First-principles data

compound	space group	system	experimental value	method	remark	result
cubic La$_3$In	Fm$\bar{3}$m, no. 225	-	La3In (Pm-3m): volume 32.88 Å³/atom (diffraction)	PET-MAD-S 1.6 (machine-learned potential)	-	average volume per atom 31.8 Å^3/atom
BiSb3S3Te3	P1	neutral Li interstitial, 30-atom cell, from the pure elements	-	LDA	doubtful: it includes the strain energy of another functional's geometry	E$_{form}$ -1.00 eV
laitakarite (Bi$_4$Se$_3$)	-	neutral missing bismuth atom (v$_{Bi}$) (next to 3 Bi and 3 Se), 28-atom cell	-	PBEsol+D3(BJ)	-	theoretical energy of the lowest unoccupied state relative to the highest occupied state 0.000 eV
marcasite-type osmium diphosphide	-	(010) surface plane, 5.9 Å film	-	PBEsol	-	surface energy per unit area 2.08 J m⁻²
monoclinic CoPdSi$_2$	P2$_1$, no. 4	(100) surface plane, 9.2 Å film	-	PBE	-	work function φ 4.61 eV
wurtzite magnesium telluride	-	(10$\bar{1}$0) surface plane, 4.0 Å film	-	PBE	-	conduction band minimum below the vacuum level 2.79 eV
rhombohedral NaBiS$_2$ (sodium bismuth sulfide)	R$\bar{3}$m, no. 166	(11$\bar{2}$0) surface plane, 6.0 Å film	-	PET-OMat-S (machine-learned potential)	-	surface energy per unit area 0.62 J m⁻²
BP (boron phosphide)	-	boron-site silicon (Si$_{B}$) in a sheet, 1 in 16	-	optB86b-vdW	doubtful: it includes the strain energy of another functional's geometry	substitution energy 1.69 eV